First-principles data

Compound  Space group  System  Theory  Remark  Result  experiment
monoclinic C<sub>2</sub>Br<sub>4</sub>S<sub>2</sub>  P2<sub>1</sub>/c  -  rVV10  -  formation energy 0.1 eV per atom  -
CrB-type VB  -  [010] axis strained uniaxially by -0.8%  r2SCAN  -  maximum first-shell V–neighbour separation r<sub>max</sub> 2.299 angstrom; average strain perpendicular to the loading direction 0.115 %  -
tetragonal CoNiP (cobalt nickel phosphide)  P4/nmm  -  r2SCAN+rVV10  -  mean atomic volume 11 Å^3/atom  -
hexagonal Sr<sub>2</sub>CuGa<sub>3</sub> intermetallic  P-6m2  -  SevenNet-0 (machine-learned potential)  -  lowest q = 0 optical phonon frequency ν<sub>opt</sub> (minus sign if imaginary) 20.21 1/cm  -
tetragonal V<sub>4</sub>CrFe intermetallic  P4/mmm  -  HSE06  -  calculated energy band gap 0.0 eV  -
cubic PtPd<sub>6</sub>Cu intermetallic  Fm-3m  -  HSE06  -  calculated energy band gap 0.0 eV  -
tetragonal Si<sub>4</sub>C<sub>3</sub>Ge  I-42m  [001] axis strained uniaxially by -0.8%  LDA  -  mean atomic volume 12 Å^3/atom  -
monoclinic Lu<sub>2</sub>Ti<sub>2</sub>O<sub>7</sub> (lutetium titanium oxide)  C2/m  -  HSE06  -  calculated energy band gap 5.5 eV  -
trigonal Mg<sub>2</sub>ZrN<sub>2</sub> (magnesium zirconium nitride)  P-3m1  -  r2SCAN+SOC  -  density of states within about 0.2 eV of the Fermi energy 0.230 states/eV per atom  -
tetragonal Ta<sub>2</sub>W<sub>2</sub>Mo intermetallic  I4mm  -  HSE06  without LO-TO splitting  highest optical phonon frequency at Γ 255 1/cm  -
trigonal CaSn<sub>2</sub>Te<sub>3</sub> (calcium tin telluride)  P-3m1  -  LDA  -  electron effective mass 0.15 m_e  -
cubic MnCo<sub>3</sub> intermetallic  Pm-3m  -  r2SCAN  -  formation energy 0.0 eV per atom  -
monoclinic CsSnFBr<sub>2</sub>  P2<sub>1</sub>/m  -  HSE06  -  unit-cell edge length a 8.746 angstrom; cell length b 4.470 angstrom; c 8.881 angstrom; ρ<sub>calc</sub> 4.312 g/cm3; mean NN distance 2.638 angstrom; β (conventional cell) 107.3 °  -
trigonal YAgS<sub>2</sub> (yttrium silver sulfide)  P3m1  -  PET-MAD-S 1.6+D3(BJ) (machine-learned potential)  -  formation energy -1.6 eV per atom  -
orthorhombic GeCu<sub>2</sub>O<sub>4</sub>  Fddd  (110) plane strained biaxially by +2%, remaining dimensions unchanged  HSE06  -  magnetic moment 0.0 μB per atom  -
ZnSiO<sub>3</sub> ilmenite  -  [1-100] axis strained uniaxially by -0.75%  HSE06  -  mean atomic volume 9 Å^3/atom  unstrained ZnSiO3 (C2/c): volume 11.05 Å³/atom (diffraction)
cubic GaAs<sub>2</sub> (gallium arsenide)  Pa-3  -  rSCAN  doubtful  density of states within about 0.4 eV of the Fermi energy 0.491 states/eV per atom  -
orthorhombic VGe<sub>2</sub> (vanadium germanide)  Fddd  -  HSE06  -  density of states within about 0.2 eV of the Fermi energy 0.355 states/eV per atom  -
AlB2-type ScB2  P6/mmm  -  PET-OMAD-S (machine-learned potential)  -  bulk modulus K 178 GPa  bulk modulus 196 GPa (powder, high-pressure X-ray diffraction)
cubic Sr<sub>2</sub>AlNbO<sub>6</sub> (strontium aluminum niobium oxide)  Fm-3m  [111] axis strained uniaxially by +1.5%  r2SCAN  -  lowest q = 0 optical phonon frequency ν<sub>opt</sub> (minus sign if imaginary) 38.66 1/cm; orientationally averaged electronic relative permittivity ε<sub>r</sub>,∞ 4.238; static refractive index n(0) averaged over directions 2.059; linear birefringence (e-ray index minus o-ray index) 0.010  -
orthorhombic ZnSiAs<sub>2</sub>  Pna2<sub>1</sub>  -  r2SCAN  -  mean atomic volume 21 Å^3/atom  -
tetragonal As<sub>2</sub>O<sub>2</sub>Se  I4/mmm  -  LDA  -  formation energy -0.7 eV per atom  -
orthorhombic Hf<sub>3</sub>CO<sub>2</sub>  Immm  biaxially strained by +2% in the (001) plane  HISS+SOC  -  mean atomic volume 12 Å^3/atom  -
orthorhombic MoSi<sub>2</sub>C<sub>3</sub>  Imm2  -  HSE06  -  density of states within about 0.2 eV of the Fermi energy 0.239 states/eV per atom  -